Formula, Space group, System, measured, Theory, Remark, Result
monoclinic Al2AuPt, P21/c, -, -, PET-OMat-S (machine-learned potential), -, arithmetic mean of the Voigt and Reuss shear moduli 35.72 GPa; modulus of elasticity (Hill average) 97.35 GPa; largest normal-mode wavenumber at the simulation cell's Brillouin-zone center 348.7 cm⁻¹; Poisson's ratio (Voigt–Reuss–Hill average) 0.363; polycrystalline longitudinal sound velocity 3.883 km/s; transverse elastic wave velocity in the polycrystal 1.802 km/s
trigonal Mo4SSe6Te, P3m1, -, -, r2SCAN+D3(BJ), -, lattice parameter a 3.311 Å; lattice constant c 26.16 Å
monoclinic Ge3Ta4V, C2/c, "neutral Ge-on-Ta antisite defect (Ge_Ta), periodic cell with 32 atoms", -, r2SCAN meta-GGA, -, average DOS within approximately ±0.4 eV of the Fermi level 0.513 states/eV per atom
PrCrO4, I41/amd, -, "a = 7.341, c = 6.427 Å (powder X-ray diffraction)", DFT (PBEsol), -, lattice parameter a 7.219 Å; lattice constant c 6.309 Å; density 5.190 g/cc; average nearest-neighbor distance 1.812 Å; minimum atomic pair distance r_min 1.703 Å
Ti3MoAl2, P-3m1, "neutral Ti-on-Mo antisite, 54-atom cell", -, r2SCAN meta-GGA, -, max. displacement of host atoms 0.030 Å
orthorhombic BaCdS2, Pnma, "Tl incorporated on the Cd sublattice (Tl_Cd), sublattice concentration 1/8", -, r2SCAN meta-GGA, -, largest single-site spin moment (m_max) 0.190 μB
L12 Pb3U, -, "neutral missing U atom (V_U), periodic cell with 32 atoms", -, DFT (PBEsol), not the ground state, average outward movement of the atoms coordinating the defect site -0.061 Å; max. displacement of host atoms 0.061 Å
hexagonal aluminum diboride (AlB2), P6/mmm, "(11-20)-oriented surface, 4.5 Å thick film", -, DFT (PBEsol), -, average DOS within approximately ±0.2 eV of the Fermi level 0.316 states/eV per atom